r2SCAN gives Mn8Si3Sb3 in Fmm2 a largest atomic moment of 3.48 μB, a magnetisation of 0.00 T, a size of the spin polarisation at Fermi level of 0.00 % and a lead of parallel spins over the best other order of -9 meV per magnetic atom.

r²SCAN+U predicts that Rb3Li3Fe2F12 in Ia-3d (remark: the magnetic order is undecided) has a largest atomic moment of 4.12 μB, a magnetisation of 0.00 T and a lead of parallel spins over the best other order of 0.0 meV per magnetic atom.

r2SCAN gives rhombohedral Nb3Fe3Al2 in R-3m a largest atomic moment of 2.42 μB, a magnetisation of 0.00 T, a size of the spin polarisation at Fermi level of 0.00 % and a lead of parallel spins over the best other order of -32 meV per magnetic atom.

r²SCAN+U+rVV10 gives triclinic Cu18O17(O2) in P1 a largest atomic moment of 0.65 μB, a magnetisation of 0.00 T and a lead of parallel spins over the best other order of -39 meV per magnetic atom.

r²SCAN+U+rVV10 gives monoclinic Cu4O3(O2) in C2 a largest atomic moment of 0.64 μB, a magnetisation of 0.00 T and a lead of parallel spins over the best other order of -45 meV per magnetic atom.

r2SCAN gives tetragonal HfFe2Si2 in I4/mmm a largest atomic moment of 2.51 μB, a magnetisation of 0.00 T, a size of the spin polarisation at Fermi level of 0.00 % and a lead of parallel spins over the best other order of -18 meV per magnetic atom.

r2SCAN gives tetragonal Cr2AuB2 in I-4m2 a largest atomic moment of 2.06 μB, a magnetisation of 0.00 T, a size of the spin polarisation at Fermi level of 0.00 % and a lead of parallel spins over the best other order of -127 meV per magnetic atom.

r²SCAN+rVV10 gives orthorhombic Tb5Ag2Sb in Fmmm (remark: 4f moments left out; the magnetic order is undecided) a largest atomic moment of 0.18 μB, a magnetisation of 0.08 T and a size of the spin polarisation at Fermi level of 6 %.

r2SCAN predicts that orthorhombic CaIrO3 in Pbam (remark: the magnetic order is undecided) has a largest atomic moment of 0.16 μB, a magnetisation of 0.01 T, a size of the spin polarisation at Fermi level of 1 % and a lead of parallel spins over the best other order of 0.0 meV per magnetic atom. In experiments on CaIrO3 (Cmcm), the saturation moment per atom is 0.008 μB (polycrystal, 5 K, SQUID magnetometry).

r2SCAN predicts that monoclinic La23TcO24(SO)(O2)11 in Pm (remark: the magnetic order is undecided) has a largest atomic moment of 2.09 μB, a magnetisation of 0.04 T and a lead of parallel spins over the best other order of 0.0 meV per magnetic atom.

r2SCAN predicts that trigonal Ta3V14S32 in P3m1 (remark: the magnetic order is undecided) has a largest atomic moment of 1.79 μB, a magnetisation of 0.00 T, a size of the spin polarisation at Fermi level of 0.00 % and a lead of parallel spins over the best other order of -3 meV per magnetic atom.

r2SCAN predicts that triclinic GdGe39AsSe32S7 in P1 (remark: the magnetic order is undecided) has a largest atomic moment of 6.99 μB, a magnetisation of 0.04 T and a lead of parallel spins over the best other order of 0.0 meV per magnetic atom.

r2SCAN predicts that CsPaSc2As2Te2 in R-3m (remark: the magnetic order is undecided) has a largest atomic moment of 1.01 μB, a magnetisation of 0.07 T, a size of the spin polarisation at Fermi level of 40 % and a lead of parallel spins over the best other order of 1 meV per magnetic atom.

r²SCAN+rVV10 predicts that orthorhombic Sr3Pu2O7 in Cmc21 (remark: the magnetic order is undecided) has a largest atomic moment of 3.54 μB, a magnetisation of 0.48 T and a lead of parallel spins over the best other order of 0.0 meV per magnetic atom.

r2SCAN predicts that trigonal Mn3CoAs4 in P-3m1 has a largest atomic moment of 3.77 μB, a magnetisation of 1.04 T, a size of the spin polarisation at Fermi level of 32 % and a lead of parallel spins over the best other order of 27 meV per magnetic atom.

r²SCANh gives hexagonal Ba2CuRuO6 in P63/mmc a largest atomic moment of 1.42 μB and a magnetisation of 0.00 T.

r²SCANh predicts that orthorhombic YFe2O5 in Pbam has a largest atomic moment of 3.79 μB, a magnetisation of 0.00 T and a lead of parallel spins over the best other order of -43 meV per magnetic atom.

r2SCAN gives tetragonal Ru4Ta5O18 in P42/mnm (remark: the magnetic order is undecided) a largest atomic moment of 0.50 μB, a magnetisation of 0.12 T, a size of the spin polarisation at Fermi level of 100 % and a lead of parallel spins over the best other order of 0.0 meV per magnetic atom.

r²SCAN+U predicts that tetragonal Lu2CuO4 in I4/mmm has a largest atomic moment of 0.57 μB, a magnetisation of 0.00 T and a lead of parallel spins over the best other order of -176 meV per magnetic atom.

r2SCAN gives orthorhombic La2MgSi2 in Immm a largest atomic moment of 0.21 μB, a magnetisation of 0.13 T and a size of the spin polarisation at Fermi level of 32 %.

r²SCAN+U predicts that triclinic K2Li3MnO4 in P-1 has a largest atomic moment of 3.13 μB, a magnetisation of 0.00 T and a lead of parallel spins over the best other order of -5.8 meV per magnetic atom.

r2SCAN predicts that triclinic In8Ga7MoF32 in P-1 (remark: the magnetic order is undecided) has a largest atomic moment of 1.70 μB, a magnetisation of 0.05 T and a lead of parallel spins over the best other order of 0.0 meV per magnetic atom.

r²SCAN+rVV10 gives 3R-TaS2 (remark: the magnetic order is undecided) a largest atomic moment of 0.31 μB and a size of the spin polarisation at Fermi level of 55 %.

r2SCAN predicts that orthorhombic Mn3AlB4 in Pmmm has a largest atomic moment of 2.58 μB, a magnetisation of 0.00 T, a size of the spin polarisation at Fermi level of 0.00 % and a lead of parallel spins over the best other order of -167 meV per magnetic atom.

r2SCAN gives tetragonal Ti2FeZn2 in I4/mmm a largest atomic moment of 1.88 μB, a magnetisation of 0.00 T, a size of the spin polarisation at Fermi level of 0.00 % and a lead of parallel spins over the best other order of -22 meV per magnetic atom.

r2SCAN predicts that Sc3Co4Al8 in Fm-3m has a largest atomic moment of 0.97 μB, a magnetisation of 0.08 T and a size of the spin polarisation at Fermi level of 20 %.

r²SCAN+U gives trigonal Ba3HgMn2(SO4)6 in P312 (remark: the magnetic order is undecided) a largest atomic moment of 4.33 μB, a magnetisation of 0.22 T and a lead of parallel spins over the best other order of 0.0 meV per magnetic atom.

r2SCAN predicts that rhombohedral Sc2Ru3Si in R-3m (remark: the magnetic order is undecided) has a largest atomic moment of 0.31 μB, a magnetisation of 0.00 T, a size of the spin polarisation at Fermi level of 0.00 % and a lead of parallel spins over the best other order of -3.6 meV per magnetic atom.

r2SCAN gives FeNi24Ga4Si3 in Pm-3m a largest atomic moment of 3.28 μB, a magnetisation of 0.37 T, a size of the spin polarisation at Fermi level of 63 % and a lead of parallel spins over the best other order of 216 meV per magnetic atom.

r2SCAN predicts that rhombohedral CrZr2VN4 in R-3m has a largest atomic moment of 2.19 μB, a magnetisation of 0.00 T, a size of the spin polarisation at Fermi level of 0.00 % and a lead of parallel spins over the best other order of -74 meV per magnetic atom.

PBEsol predicts that orthorhombic VSeS in Imma has a largest atomic moment of 0.20 μB, a magnetisation of 0.04 T and a size of the spin polarisation at Fermi level of 1 %.

HSE06 gives inverse spinel NiGa2O4 in P4122 a largest atomic moment of 1.70 μB, a magnetisation of 0.00 T and a lead of parallel spins over the best other order of -2 meV per magnetic atom.